{"formula": "gallium aluminum nitride (Ga₄AlN₅)", "sg": "I4̄", "xc": "r²SCAN+D4", "remark": "doubtful: it includes the strain energy of another functional's geometry", "formation energy [eV per atom]": -0.90}
{"formula": "orthorhombic PtSi", "case": "ε_biax = -1.5% in the (100) plane", "xc": "LDA", "volume [Å³ per atom]": 14.5, "experimental value": "unstrained PtSi (Pnma): volume = 14.95 Å³/atom (diffraction)"}
{"formula": "RuSi₄P₄", "sg": "P1", "xc": "PBEsol+DMFT", "largest lasting moment of a d shell in the paramagnet [μB]": 0.000, "largest instantaneous moment of a d shell [μB]": 1.350}
{"formula": "open-framework Si (Si24)", "sg": "Cmcm", "case": "[010] axis strained uniaxially by -1.6%", "xc": "r2SCAN", "lowest optical phonon at the zone centre (negative if imaginary) [cm⁻¹]": 57.74}
{"formula": "Sn₂Ge₂Te₇Se", "sg": "P1", "xc": "PBEsol", "density [g/cm³]": 5.634, "mean distance to the nearest neighbour [Å]": 2.592, "lattice constant a [Å]": 5.937, "lattice constant b [Å]": 5.970, "lattice constant c [Å]": 11.27, "mean distance from Se to its 2 nearest neighbours [Å]": 2.482}
{"formula": "manganese gallium carbide (Mn₂GaC)", "sg": "P6₃/mmc", "case": "in the unit cell of Mo₂GaC", "xc": "PBEsol", "lowest optical phonon at the zone centre (negative if imaginary) [cm⁻¹]": 55.13}
{"formula": "NaH₂N", "sg": "P4̄2₁m", "xc": "HSE06+D3(BJ)", "calculated band gap [eV]": 4.28}
{"formula": "K6F4BrCl", "sg": "C2/m", "xc": "r2SCAN", "static dielectric constant": 5.6}
{"formula": "Cd₂Hg₃STe₄", "sg": "Cm", "xc": "r2SCAN", "lattice constant a [Å]": 23.68, "lattice constant b [Å]": 4.560, "lattice constant c [Å]": 6.402, "density [g/cm³]": 6.830, "mean distance to the nearest neighbour [Å]": 2.723, "β of the conventional cell [°]": 105.6}
{"formula": "intermetallic TaCo₂Al", "sg": "Fm3̄m", "case": "ε_biax = -1.5% in the (001) plane", "xc": "r2SCAN", "volume [Å³ per atom]": 12.8}
{"formula": "Ca₃SbBr₃", "sg": "Pm3̄m", "xc": "MGGAC", "hole mass (harmonic mean over directions) [m_e]": 0.442}
{"formula": "intermetallic LaAg₅", "sg": "P6/mmm", "xc": "PBEsol", "formation energy [eV per atom]": -0.16}
{"formula": "intermetallic ZrIr₂Zn", "sg": "Fm3̄m", "case": "in the unit cell of ZrCu₂Zn", "xc": "PBEsol", "resistivity at 300 K [μΩ cm]": 11.0}
{"formula": "intermetallic Nb₃Cu", "sg": "Pm3̄n", "xc": "AM05", "calculated band gap [eV]": 0.00}
{"formula": "CsLiSO4", "sg": "F-43m", "xc": "AM05", "mean electron effective mass [electron masses]": 0.59}
{"formula": "PtCu", "sg": "P4/nmm", "xc": "r2SCAN", "density [g/cm³]": 16.02, "mean distance to the nearest neighbour [Å]": 2.549, "lattice constant a [Å]": 2.751, "lattice constant c [Å]": 7.087, "mean distance from the Cu site to its 12 nearest neighbours [Å]": 2.616, "experimental value": "PtCu (rhombohedral mineral, R-3m): density = 15.63 g/cm³ (calculated from X-ray cell)"}
{"formula": "CaTlO6Cl", "sg": "P312", "xc": "PBEsol", "remark": "doubtful", "hole mass (harmonic mean over directions) [m_e]": 4.800}
{"formula": "XeF₂", "sg": "I4/mmm", "xc": "r²SCAN+D3(BJ)", "formation energy [eV per atom]": -0.61, "experimental value": "formation enthalpy = -162.8 kJ/mol, or -0.5624 eV/atom (solid, 298.15 K)"}
{"formula": "Zn₃TeS₂", "sg": "I2₁2₁2₁", "xc": "r2SCAN", "volume [Å³ per atom]": 20.3}
{"formula": "scandium gallium nitride (ScGa₂N₃)", "sg": "Imm2", "xc": "LDA", "calculated band gap [eV]": 2.44}
{"formula": "Hf₂Pt₂Se₇Te", "sg": "P3m1", "case": "P = 2 GPa", "xc": "r²SCAN+rVV10", "volume [Å³ per atom]": 22.8}
{"formula": "intermetallic Ti₂MoPt", "sg": "Fm3̄m", "xc": "PET-OMAD-S (machine-learned potential)", "remark": "without LO-TO splitting", "highest zone-center phonon frequency [cm⁻¹]": 250}
{"formula": "Ba₂HFCl₂", "sg": "P4̄m2", "xc": "PBEsol", "elastic constant C33 [GPa]": 58.43, "elastic constant C44 [GPa]": 20.12, "Poisson's ratio (Hill average)": 0.298, "longitudinal speed of sound in a polycrystal [km/s]": 3.931, "transverse speed of sound in a polycrystal [km/s]": 2.109, "elastic Debye temperature [K]": 249.1}
{"formula": "intermetallic Rh₂InSn", "sg": "P4/mmm", "xc": "LDA", "remark": "doubtful", "mean Fermi velocity [10⁵ m/s]": 4.983}